First-principles data

HfTi5N4O6 (Cm), substitutional vanadium on the Ti site (site 2 of 5), substitution level 1/15 by DFT-HSE06 → substitution energy E_sub 1.85 eV
BaAuO2 (P63/mmc), (11-20) face, 6.3-Å-thick slab by DFT-HSE06 → work function φ 4.75 eV
MgTaGe (P4/nmm) by HSE12s → N(E) within ~0.2 eV of EF 0.328 states/eV per atom
Cs2Pb2STe2 (C2/m), (010) face, 5.2-Å-thick slab by DFT-HSE06 → calculated bandgap energy 2.22 eV
TiV2Mn (Immm), (100) face, 7.3-Å-thick slab by BEEF-vdW → work function φ 3.78 eV
SbS2 (C2/m) by HSE06+D3 → unit-cell parameter a 15.17 angstrom, b 3.892 angstrom, unit cell dimension c 11.83 angstrom, interaxial angle β in the conventional cell 123.4 °
Zn3AsBr2I (Pm), neutral Zn vacancy (next to 1 As and 3 Br), 28-atom cell by r2SCAN+D4 (remark: doubtful: the moment doesn't fit the electron count, so bands are partly filled on this k-mesh) → calculated largest eigenvalue gap in the neighborhood of the Fermi level 1.166 eV, calculated occupied-unoccupied gap 0.000 eV
CaCuAs (P-6m2), neutral O interstitial defect, 24-atom host supercell by PBEsol+U → N(E) within ~0.4 eV of EF 0.240 states/eV per atom
WCl2Br2 (Immm), neutral W-on-Br antisite defect (site 1 of 2), 30-atom host supercell by DFT-r2SCAN → total spin magnetic moment of the cell 1.019 μB, max. atomic spin moment ms 1.000 μB
Ti2Ni (Fd-3m), Mo substituting for Ti (6-fold site), 1 in 16 by DFT (LDA) → N(E) within ~0.4 eV of EF 1.450 states/eV per atom
TiTa2 (I4/mmm), Hf substituting for Ta, 1 in 18 by DFT-r2SCAN → unit-cell parameter a 3.333 angstrom, unit cell dimension c 9.660 angstrom, mean dopant–neighbour distance over the 14 closest atoms 3.071 angstrom, volumetric strain based on volume per atom 0.873 %
Sr2Ta2O7 (Cmcm), As substituting for O (site 4 of 5), 1 in 28 by DFT-r2SCAN → substitution energy E_sub 6.59 eV
CaMgAu2, (10-10) thin film, ~9 Å thick, indexed on the ordered crystal's axes, outermost Au replaced by Pd by DFT-HSE06 (remark: doubtful) → N(E) within ~0.2 eV of EF 0.312 states/eV per atom
Sc2Pt2Ga (Immm) by DFT-r2SCAN → enthalpy of formation -1.16 eV per atom
β-silicon nitride, substitutional Se on the Si site, substitution level 1/12 by DD-r2SCANH → calculated largest eigenvalue gap in the neighborhood of the Fermi level 3.143 eV, calculated occupied-unoccupied gap 3.143 eV [experiment: undoped Si3N4 (cubic spinel, Fd-3m): band gap = 4.8 eV (powder, soft X-ray absorption and emission spectroscopy)]
HfZr2 (Cmcm), (001) surface, 5.1 Å film by DFT-r2SCAN → work function φ 4.10 eV